MgCdTe2 [I-42d], (110) surface, 4.6 Å film by DFT (PBEsol) → electron affinity χ 3.29 eV
zircon-type ZrSiO4(1 1 0) surface, film thickness 4.7 Å by RPBE → electron affinity χ 3.76 eV
ordered YSc0.5In0.5N2(11-20) surface [R-3m, rhombohedral], film thickness 8.3 Å by DFT (PBEsol) → electron affinity χ 2.49 eV
SnPb3O4 [I4mm, tetragonal], isolated sheet, number of layers: 2 by DFT-LDA (remark: doubtful) → electron affinity χ 3.48 eV
SnPbSTe [R3m], (11-20) surface, 4.4 Å film by DFT (PBE) → electron affinity χ 3.43 eV
stibnite Sb2S3 [Pnma], sheet, 2 layers by PBE+D3(BJ) → electron affinity χ 4.13 eV
moganite (SiO2) [C2/c], (001) surface, 13.7 Å film by HSE06@PBE → electron affinity χ 4.07 eV [lab value: SiO2 (amorphous): electron affinity 0.9 eV (300 K, approximate)]
BSb, isolated sheet by DFT (PBEsol) → electron affinity χ 4.25 eV
zinc blende AlP(1 1 0) surface [F-43m, cubic], film thickness 3.8 Å by DFT (PBE) → electron affinity χ 3.78 eV
Mg3ZnO4 [R-3m], (11-20) surface, 6.0 Å film by DFT (PBEsol) → electron affinity χ 3.33 eV
InGaAlP3 [Imm2], (010) surface, 5.9 Å film by BLYP+D3 → electron affinity χ 4.39 eV
ordered Ga0.5Al0.5As(11-20) surface [P3m1, trigonal], film thickness 10.0 Å by DFT (PBEsol) → electron affinity χ 4.00 eV
AlYO3(11-20) surface [P3m1, trigonal], film thickness 8.3 Å by DFT (PBE) → electron affinity χ 1.73 eV
Ge2NCl [Pmn21, orthorhombic], isolated sheet, 1 monolayer by rev-vdW-DF2 → electron affinity χ 4.73 eV
Sr3P4(0 1 0) surface [Fdd2, orthorhombic], film thickness 12.9 Å by r2SCAN meta-GGA → electron affinity χ 2.20 eV
wurtzite GaP [P63mc], (11-20) surface, 3.9 Å film by DFT (PBE) → electron affinity χ 3.79 eV [lab value: GaP (F-43m): electron affinity 4 eV (300 K)]
cubic CdS(1 1 0) surface [F-43m, cubic], film thickness 4.2 Å by HSE06@PBE → electron affinity χ 3.71 eV [lab value: CdS (P63mc): electron affinity 4.5 eV (approximate value)]
α-LiAlO2(11-20) surface, film thickness 5.7 Å by DFT (PBE) → electron affinity χ 2.49 eV
LiCrPBr(11-20) surface [P3m1, trigonal], film thickness 5.3 Å by HSEsol → electron affinity χ 4.31 eV
rutile TiO2(1 0 0) surface, film thickness 11.5 Å by WC → electron affinity χ 5.53 eV [lab value: TiO2 (rutile, P42/mnm): electron affinity 4 eV]
orthorhombic GeS, isolated sheet, number of layers: 3 by PBE0@PBE → electron affinity χ 2.98 eV [lab value: GeS (Pnma): electron affinity 4.11 eV (photoemission ionisation energy minus band gap)]
InCl(0 0 1) surface [Cmcm, orthorhombic], film thickness 11.2 Å by rSCAN → electron affinity χ 3.29 eV
GeSb2Se2Te2 [R3m, rhombohedral], isolated sheet, 1 monolayer by AM05 (remark: doubtful) → electron affinity χ 5.01 eV
ordered In0.5Ga0.5Se0.5Te0.5, isolated sheet by r²SCAN+D3(BJ) (remark: doubtful) → electron affinity χ 4.25 eV